First-principles data

* CaCu2Si2 [I4/mmm, tetragonal]: r²SCAN upper limit of the phonon spectrum 408 cm^-1, mean vibrational frequency 213 cm^-1, θ_D (from mean phonon frequency) 410 K, maximum phonon gap width Δω_max 75 cm^-1, zero-point energy (ZPE) 39.7 meV/atom, mass-specific isochoric heat capacity at 298 K 0.505 J g⁻¹ K⁻¹
* CsHo2Ag3Te5 [Cmcm]: r2SCAN+rVV10 upper limit of the phonon spectrum 155 cm^-1, highest zone-center longitudinal optical phonon frequency 155 cm^-1, mean vibrational frequency 89 cm^-1, θ_D (from mean phonon frequency) 172 K, maximum phonon gap width Δω_max 0 cm^-1, zero-point energy (ZPE) 16.6 meV/atom
* KNH2SO3 [Pbcm, orthorhombic]: r²SCAN upper limit of the phonon spectrum 3492 cm^-1, highest zone-center longitudinal optical phonon frequency 3492 cm^-1, mean vibrational frequency 789 cm^-1, θ_D (from mean phonon frequency) 1514 K, maximum phonon gap width Δω_max 1797 cm^-1, zero-point energy (ZPE) 146.8 meV/atom
* MgCoF4 [I4_1md, tetragonal]: r2SCAN+U upper limit of the phonon spectrum 572 cm^-1, highest zone-center longitudinal optical phonon frequency 572 cm^-1, mean vibrational frequency 297 cm^-1, θ_D (from mean phonon frequency) 571 K, maximum phonon gap width Δω_max 0 cm^-1, zero-point energy (ZPE) 55.3 meV/atom
* La4V5Si4O22 [P-1, triclinic]: r2SCAN+U upper limit of the phonon spectrum 1169 cm^-1, highest zone-center longitudinal optical phonon frequency 1167 cm^-1
* α-Fe: r²SCAN upper limit of the phonon spectrum 295 cm^-1, mean vibrational frequency 213 cm^-1, θ_D (from mean phonon frequency) 408 K, maximum phonon gap width Δω_max 0 cm^-1, zero-point energy (ZPE) 39.5 meV/atom, mass-specific isochoric heat capacity at 298 K 0.407 J g⁻¹ K⁻¹; vs experiment: Debye temperature 470 K (compiled low-temperature limit)
* BaCr4S7 [P21/c]: r²SCAN upper limit of the phonon spectrum 394 cm^-1, mean vibrational frequency 229 cm^-1, θ_D (from mean phonon frequency) 439 K, maximum phonon gap width Δω_max 0 cm^-1, zero-point energy (ZPE) 42.6 meV/atom, mass-specific isochoric heat capacity at 298 K 0.468 J g⁻¹ K⁻¹
* Sr3CaO4 [Cmmm, orthorhombic]: r²SCAN upper limit of the phonon spectrum 496 cm^-1, highest zone-center longitudinal optical phonon frequency 496 cm^-1, mean vibrational frequency 236 cm^-1, θ_D (from mean phonon frequency) 452 K, maximum phonon gap width Δω_max 0 cm^-1, zero-point energy (ZPE) 43.9 meV/atom